At the LDA level, the (110) face of Hg₂SeTe in Pmc2₁, orthorhombic (thickness t = 3.9 Å) shows a conduction band minimum below the vacuum level of 4.50 eV.
At the PBEsol level, the (110) face of CoFe₃ in P4/mmm, tetragonal (thickness t = 4.0 Å) shows a computed band-gap energy of 0.00 eV.
At the HSE06@PBE level, phenacite-type Ge₃N₄ shows a computed E_g^dir of 3.640 eV.
According to PBE, Ga₂NAs in P3m1, trigonal has an average volume per atom of 17.4 Å^3/atom.
At the RPBE level, the (11-20) face of CoAg in P-6m2, hexagonal (thickness t = 8.1 Å) shows an electronic density of states near the Fermi level (within about 0.2 eV) of 1.111 states/eV per atom, a spin polarization ratio near the Fermi energy of -64.92 % and a largest local magnetic moment (spin contribution) of 1.840 μ_B.
According to PBE0@PBE, alpha-cristobalite GeO₂ has a computed band-gap energy of 6.06 eV. Experimentally, GeO2 (rutile, P42/mnm) has a band gap of 4.68 eV (10 K, optical absorption).
According to LDA, the (010) surface of Cd2ZnSeTe2 in Imm2 (4.3 Å film) has an IP of 5.34 eV.
According to PBEsol, the (010) face of BaSeS in Cc, monoclinic (thickness t = 7.2 Å) has a mean nearest-neighbour distance of 2.557 Å, a film thickness measured between the outermost atomic centers of 5.659 Å and a shortest interatomic distance d_min of 2.238 Å.
At the PET-MAD-S 1.6 (machine-learned potential) level, Sn₄TeSe₃ in Pm-3m, cubic (remark: doubtful: the cell and its end members may not have kept one structure) shows a mixing energy relative to SnTe and SnSe in the Fm-3m structure of 26.77 meV per atom.
According to LDA, TiV₃Co₄Si₄ in Pm, monoclinic has an electronic density of states near the Fermi level (within about 0.4 eV) of 0.761 states/eV per atom.
According to TPSS, the (100) surface of Pb2SSe in P4/nmm (4.3 Å film) has a conduction band minimum below the vacuum level of 3.01 eV.
At the HSE06@PBE level, the (10-10) surface of wurtzite AlN in P63mc (16.2 Å film) shows an IP of 6.59 eV. Experimentally, AlN (P63mc) has an ionisation energy of 9.5 eV (air-exposed epitaxial film, unchanged after sputter and anneal, synchrotron ARUPS).
According to PET-OMAD-S (machine-learned potential), neutral V_P (next to 6 Ti) in TiWCP in P-6m2, hexagonal (32-atom supercell, referenced to the pure elements) has a formation energy of 2.67 eV.
At the PBEsol level, Al substituting for Sn (next to 3 S and 3 Se) in Sn4S5Se3 in R3m (1 in 8) shows a substitution energy E_sub of -0.58 eV.
At the SCAN level, Sn₃Si₃Ge₂ in P1, triclinic shows an electronic density of states near the Fermi level (within about 0.4 eV) of 0.242 states/eV per atom.
At the PBE+D3(BJ) level, P substituting for Te (site 4 of 6) in BiSb3Te6 in Cm (1 in 18) shows a substitution energy E_sub of 0.89 eV.